Calculated properties

Task: estimate the PBEsol result for orthorhombic SnSi$_3$ (Pmn2$_1$) (+5.4% shear strain between [010] and [100]).
Answer: strain energy E$_s$ 7.332 meV atom⁻¹ and stress in shear 1.862 GPa

Task: estimate the LDA result for orthorhombic InSc$_4$Y$_3$N$_8$ (Pmmm) (remark: doubtful: it includes the strain energy of another functional's geometry).
Answer: enthalpy of formation -1.9 eV/atom

Q: What does r²SCAN give for monoclinic ZrHf$_7$C$_8$ (C2/m) (at 10 GPa)?
A: The calculated bandgap energy is 0.0 eV.

Task: estimate the r2SCAN0 result for orthorhombic Ga$_3$P$_2$Sb (Imm2).
Answer: calculated bandgap energy 2.2 eV
In experiments on Ga3P2Sb (alloy, F-43m), the band gap is 1.7 eV (film, spectroscopic ellipsometry).

Task: estimate the PBE result for antiperovskite PdCu$_3$N.
Answer: crystallographic density D$_x$ 8.846 g/cm³, ⟨d$_{NN}$⟩ 2.101 Å, unit-cell edge length a 3.880 Å and avg. NN distance at the Cu site (2 neighbors) 1.940 Å

Q: What does r²SCAN give for monoclinic SnGe$_3$Se$_4$ (C2/m) (-1% biaxial strain in the (001) plane)?
A: The strain energy E$_s$ is 1.961 meV atom⁻¹ and the mean in-plane stress σ$_∥$ (positive = tensile) is -1.271 GPa.

Q: What does PBE+D3(BJ) give for AlB3N4 (Imm2) (at 3 GPa)?
A: The mean atomic volume is 9 Å3/atom.

Task: estimate the PET-MAD-S 1.6 (machine-learned potential) result for trigonal GeSiC$_2$ (P3m1) (P3m1 order with 12% unlike pairs).
Answer: enthalpy of formation 0.0 eV/atom

Q: What does PBEsol give for In2Ga3P5 (R3m) (at 6 GPa)?
A: The unit-cell edge length a is 3.874 Å, the unit-cell edge length c is 47.83 Å, the crystallographic density D$_x$ is 4.759 g/cm³, the ⟨d$_{NN}$⟩ is 2.350 Å, the minimum first-shell distance around In is 2.436 Å and the longest In bond length in the first coordination shell is 2.481 Å.

Q: What does PET-OMat-S (machine-learned potential) give for rhombohedral Nb$_2$Ti$_2$ZrN$_5$ (R3m) (+1.5% shear strain between [0001] and [1-100])?
A: The strain energy E$_s$ is 1.243 meV atom⁻¹ and the stress in shear is 2.505 GPa.

Q: What does SevenNet-l3i5 (machine-learned potential) give for CoRu3Ni2Si3 (I-4m2)?
A: The lowest ω$_{opt}$(Γ) (< 0 if imaginary) is 34.22 cm⁻¹.

Task: estimate the PBEsol result for monoclinic Bi$_2$Sn$_2$Ni$_3$ (Cm) (at 9 GPa).
Answer: mean atomic volume 18 Å3/atom

Q: What does LDA give for AlB2-type scandium diboride (at 12 GPa)?
A: The mean atomic volume is 9 Å3/atom.
Experimentally, ScB2 (P6/mmm) at ambient pressure has a volume of 10.08 Å³/atom (diffraction).

Task: estimate the HSE06 result for BaSrHf2O6 (P4/mmm).
Answer: calculated bandgap energy 5.2 eV

Q: What does HSE06@PBE give for orthorhombic Zr$_2$LaKO$_6$ (Pmma)?
A: The calculated E$_g$^dir is 5.343 eV.

Task: estimate the PBE result for trigonal MoTaN$_2$ (P-3m1).
Answer: near-Fermi-level density of states (DOS, window half-width ≈ 0.2 eV) 0.398 states/eV per atom and ⟨v$_F$⟩ 6.101 10⁵ m/s

Q: What does PBEsol give for monoclinic TiRbCsBr$_3$I$_3$ (C2)?
A: The mean atomic volume is 37 Å3/atom.

Task: estimate the r²SCAN result for post-perovskite calcium iridate.
Answer: enthalpy of formation -1.9 eV/atom

Q: What does PBE give for monoclinic Zn$_3$P$_2$O$_8$ (C2/c) (+0.8% uniaxial strain along [010])?
A: The average electron effective mass is 0.44 m₀.

Q: What does rev-vdW-DF2 give for BaPbNb2O6 (P4/mmm) (at 10 GPa)?
A: The near-Fermi-level density of states (DOS, window half-width ≈ 0.2 eV) is 0.278 states/eV per atom.

Task: estimate the GFN1-xTB (tight binding) result for trigonal Ga$_2$AlIn$_3$N$_6$ (P31m) (+3% uniaxial strain along [0001]).
Answer: mean atomic volume 15 Å3/atom

Task: estimate the HSE06@PBE result for a sheet of NaBiCl4 (+2% biaxial strain in its plane).
Answer: valence band maximum below the vacuum level 8.1 eV

Task: estimate the PBE result for orthorhombic Ni$_{13}$V$_2$Nb$_3$ (Cmmm).
Answer: mean atomic volume 12 Å3/atom

Q: What does rev-vdW-DF2 give for rhombohedral MoW$_6$Ta (R-3m) (+4.5% shear strain between [0001] and [1-100])?
A: The near-Fermi-level density of states (DOS, window half-width ≈ 0.2 eV) is 0.407 states/eV per atom.